Computed values

Formula  Symmetry  System  Theory  Remark  Result  measured
Zr3Co3Ge2Si  P-6  -  PET-OMat-S (machine-learned potential)  -  GH 72.49 GPa; Hill Young's modulus EH 188.3 GPa; C11 228.4 GPa; C12 102.4 GPa; C13 131.3 GPa; C33 221.2 GPa  -
Sn₈ZnNi  C222  -  r2SCAN meta-GGA  -  electronic DOS in a window of about ±0.2 eV centered on the Fermi energy 0.458 states/eV per atom  -
Nb₂CP MAX phase  -  -  MACE-MPA-0 (machine-learned potential)  -  formation enthalpy -0.8 eV atom⁻¹  -
Ag2CoGeO4  P-3m1  +2% biaxial strain in the (10-10) plane, other dimensions held  PBE+D3(BJ)  -  average nearest-neighbour interatomic distance 2.014 Å; minimum first-shell distance around Co 1.903 Å; largest Co–ligand distance in the first coordination shell 1.917 Å  -
GaAlP2  P3m1  P3m1 order with 25% unlike pairs  HSEsol  doubtful: it includes the strain energy of another functional's geometry  energy relative to the P3m1 ordering with 38% unlike pairs -0.666 meV per atom  -
Mo₂SbTe₃  P3m1  on the lattice of Bi2SbTe3  vdW-DF-C09  -  net spin moment 0.2 μB/atom  -
B2NAs  Cm  -  DFT (PBE)  -  electronic DOS in a window of about ±0.2 eV centered on the Fermi energy 0.203 states/eV per atom; mean Fermi velocity ⟨vF⟩ 4.961 10⁵ m/s  -
Al₂GaB₃N₆  Cm  -0.75% uniaxial strain along [010]  PBE0@PBE  -  calculated Eg^dir 4.197 eV  -
C54 TiSi₂  Fddd  -  DFT (PBE)  -  cell volume per atom 14 Å³/atom  volume 14.14 Å³/atom (diffraction)
Co6MnO8  Fm-3m  -  DFT (PBE)  not the ground state  electronic DOS in a window of about ±0.4 eV centered on the Fermi energy 0.964 states/eV per atom; spin polarization near the Fermi level -60.22 %; largest local magnetic moment (spin contribution) 2.670 μ_B  -
CsCl-type TlMg  -  +1.5% biaxial strain in the (001) plane  r2SCAN meta-GGA  without LO-TO splitting  top zone-centre optical mode 147 cm^-1  -
Ni₃Ru₃WTi  Pmm2  +1.5% biaxial strain in the (100) plane  DFT (PBEsol)  -  electronic DOS in a window of about ±0.2 eV centered on the Fermi energy 0.952 states/eV per atom; energy relative to the unstrained structure 5.244 meV per atom; average in-plane normal stress (+ tensile, − compressive) 4.090 GPa  -
Al₅NP₄  Imm2  -0.8% uniaxial strain along [010]  PBE+D3  -  CBM effective mass 0.43 mₑ  -
CaO  -  +3% biaxial strain in the (001) plane  r2SCAN+D3(BJ)-ATM  -  cell volume per atom 14 Å³/atom  unstrained CaO (Fm-3m): volume 13.92 Å³/atom (298 K, diffraction)
Zn₂La  Imma  +0.8% biaxial strain in the (001) plane  r2SCAN meta-GGA  -  calculated VBM–CBM gap 0.0 eV  -
FeRu₂Si  Fm3̄m  -  r2SCAN meta-GGA  -  lowest optical phonon frequency at Γ (imaginary shown as negative) 232.8 cm^-1  -
alpha-MgCl₂  -  -  PET-OMAD-S+D3(BJ) (machine-learned potential)  -  cell volume per atom 21 Å³/atom  volume 21.88 Å³/atom (diffraction)
PbCa₃S  Pm3̄m  at 1 GPa  PW91  doubtful: differences from other cells or methods may come from unequal k-meshes, smearings or other settings  K0 42 GPa  -
CdBaSb₂  I4/mmm  on the lattice of BaMnSb2  DFT (PBE)  -  average nearest-neighbour interatomic distance 3.136 Å; Cd-site bond length averaged over the 4 nearest neighbours 2.936 Å  -
NaAlTe2  I4/mcm  -  DFT (PBE)  -  CBM effective mass 0.28 mₑ  -
YScInN3  P3m1  -  DFT (PBEsol)  -  formation enthalpy -1.2 eV atom⁻¹  -
Zr₃Hf₂O₁₀  R3̄m  +3% biaxial strain in the (0001) plane  TPSS  -  directional harmonic mean hole mass ⟨1/mh*⟩⁻¹ 0.711 mₑ  -
Au2AgInSn4  Pmn21  at 0.5 GPa  SCAN  -  electronic DOS in a window of about ±0.4 eV centered on the Fermi energy 0.406 states/eV per atom  -
HfSTe  -  sheet, +0.75% biaxial strain in its plane  DFT (PBE)  -  average nearest-neighbour interatomic distance 2.688 Å; geometric thickness (center to center of the outermost atoms) 3.365 Å; minimum first-shell distance around Hf 2.563 Å; largest Hf–ligand distance in the first coordination shell 2.563 Å  -